Simulation summary

formula; symmetry; method; remark; result; measured
hexagonal YMnO3; P63cm; SCAN; -; Mn spin moment 3.13 μB; ordered moment = 3.5 μB (hexagonal YMnO3 type, for Mn, neutron diffraction)
HoMnO3; P63cm; B3LYP; 4f moments left out; Mn spin moment 3.21 μB; ordered moment = 3.1 μB (for Mn, 2 K, neutron powder diffraction)
beta-MnB; -; optB86b-vdW; -; Mn spin moment 1.80 μB; -
spinel MnFe2O4; -; PBE+U; -; "Mn spin moment 3.97 μB; Fe spin moment 3.92 μB"; ordered moment = 4.6 μB (spinel, for Mn, 4.2 K, tetrahedral A-site average, about 81% Mn, rest Fe, neutron diffraction), ordered moment = 4.6 μB (spinel, powder, for Fe, 4.2 K, mean over octahedral B site, mostly Fe, some Mn, neutron diffraction)
pyrite-type MnSe2; Pa-3; SCAN; -; Mn spin moment 4.33 μB; ordered moment = 5 μB (cubic, for Mn, 4.2 K)
MnV2O4; Fd-3m; B3LYP; -; "Mn spin moment 4.02 μB; V spin moment 1.56 μB"; ordered moment = 4.2 μB (for Mn, roughly, at 5 K, by neutron diffraction, on a powder), ordered moment = 1.3 μB (for V, roughly, at 5 K, by neutron diffraction, on a powder)
rock-salt MnO; Fm-3m; HSEsol; -; Mn spin moment 4.21 μB; ordered moment = 4.7 μB (rock-salt, for Mn)
spinel ZnMn2O4; -; PBE+D3; -; Mn spin moment 3.08 μB; -